First-principles data

monoclinic Li2ZrO3 (C2/c) by PBE+D3 → lattice constant a 5.296 Å, lattice parameter b 9.025 Å, lattice parameter c 5.350 Å, unit cell parameter beta 111.18 deg [measured: a = 5.427, b = 9.031, c = 5.423 Å (powder X-ray diffraction, on the paper's own axes)]
AsI₃ (R3̄, No. 148) by PBE+D3 (remark: it relaxed far from the starting structure) → lattice constant a 7.081 Å, lattice parameter c 20.010 Å [measured: a = 7.208 Å (BiI3 type)]
KSb₅S₈ (Pc, No. 7) by BLYP (remark: it relaxed far from the starting structure) → lattice constant a 9.869 Å, lattice parameter b 20.852 Å, lattice parameter c 13.906 Å, unit cell parameter beta 137.50 deg
K₂SiO₃ (P2₁/c, No. 14) by r2SCAN+D4 → lattice constant a 6.246 Å, lattice parameter b 12.706 Å, lattice parameter c 15.694 Å, unit cell parameter beta 107.39 deg
WCl₆ (R3̄, No. 148) by r²SCAN → lattice constant a 6.255 Å, lattice parameter c 17.117 Å [measured: a = 6.1, c = 16.71 Å (α)]
α-Ta₂C (P3̄m1, No. 164) by r²SCAN → lattice constant a 3.109 Å, lattice parameter c 4.941 Å [measured: a = 3.091 Å (α, hexagonal)]
MnNb₂O₆ (Pbcn, No. 60) by PBE+U → lattice constant a 14.606 Å, lattice parameter b 5.879 Å, lattice parameter c 5.122 Å [measured: a = 14.424, b = 5.761, c = 5.084 Å (diffraction, on the paper's own axes)]
Ni₂MnIn (Fm3̄m, No. 225) by r2SCAN+D4 → lattice constant a 6.010 Å [measured: a = 6.069 Å (L21, 298 K)]
RuGa₂ (Fddd, No. 70) by PBEsol → lattice constant a 4.719 Å, lattice parameter b 8.145 Å, lattice parameter c 8.668 Å [measured: a = 8.19, c = 8.712 Å (orthorhombic TiSi2 type, ceramic, powder XRD, on the paper's own axes)]
Os (P63/mmc) by PBE+D3 → lattice constant a 2.737 Å, lattice parameter c 4.321 Å [measured: a = 2.73, c = 4.32 Å (hexagonal)]
tetragonal PbTiO₃ (P4mm, No. 99) by PBE → lattice constant a 3.840 Å, lattice parameter c 4.778 Å [measured: a = 3.899, c = 4.153 Å (tetragonal perovskite, 298 K)]
wurtzite MgTe (P63mc) by vdW-DF-cx → lattice constant a 4.588 Å, lattice parameter c 7.437 Å [measured: a = 4.52, c = 7.33 Å (wurtzite)]
Cr₇C₃ (Pnma, No. 62) by OFR2 → lattice constant a 4.476 Å, lattice parameter b 6.848 Å, lattice parameter c 12.010 Å [measured: a = 4.526, b = 7.01, c = 12.142 Å (diffraction, on the paper's own axes)]
rock-salt YbTe by r2SCAN0 → lattice constant a 6.383 Å [measured: a = 6.34 Å (NaCl type)]
zinc-blende AlSb by revPBE+D3 → lattice constant a 6.118 Å [measured: a = 6.136 Å (sphalerite, 298 K)]
inverse spinel CoGa₂O₄ (Imma, No. 74) by optB86b-vdW → lattice constant a 5.728 Å, lattice parameter b 5.980 Å, lattice parameter c 8.462 Å